DFT results

At the GGA-PBE level, Ca4Fe3B2C3 (C2/m) shows a magnetic moment per atom of 0.48 μ_B/atom.
At the GGA-PBEsol level, beta-NV2 (+1% uniaxial strain along [11-20], other dimensions held) shows a density of electronic states g(E) within roughly 0.2 eV on either side of the Fermi level of 0.560 states/eV per atom, a strain-induced change in total energy of 1.412 meV per atom and a uniaxial tensile stress (negative in compression) of 4.654 GPa.
At the GGA-PBEsol level, AgAu2 (Immm) shows a density of electronic states g(E) within roughly 0.2 eV on either side of the Fermi level of 0.261 states/eV per atom and an average electron speed at the Fermi level of 12.15 10⁵ m/s.
At the PET-MAD-S 1.6+D3(BJ) (machine-learned potential) level, GeMgN2 (P3m1) (+6.75% shear strain between [1-100] and [0001]) (remark: without LO-TO splitting) shows a top zone-centre optical mode of 858 cm^-1.
According to LDA, WMoN2 (Pmm2) has a lowest ω_opt(Γ) (< 0 if imaginary) of 119.8 cm^-1.
Measurements on BaMnSb2 (I4/mmm) find an ordered moment of 3.95 μB (for Mn, at 4 K, by neutron diffraction, on a single crystal). According to r²SCAN, BaMnSb2 (I4/mmm) (at 8 GPa) has a largest atomic spin magnetic moment of 3.995 μ_B.
According to r²SCAN, AuCoSn2 (P-3m1) has a density of electronic states g(E) within roughly 0.2 eV on either side of the Fermi level of 0.505 states/eV per atom and an average electron speed at the Fermi level of 6.768 10⁵ m/s.
According to GGA-PBEsol, NbO5Ta (Pm) (-1% uniaxial strain along [001]) (remark: doubtful) has an effective mass of electrons of 0.60 m0.